{"formula": "rock-salt PbSe", "sg": "Fm-3m", "case": "-1% biaxial strain in the (111) plane", "xc": "GFN1-xTB (tight binding)", "cell volume per atom [A^3/atom]": 25.8, "experiment": "unstrained PbSe (Fm-3m): volume 28.45 Å³/atom (120 K, diffraction)"}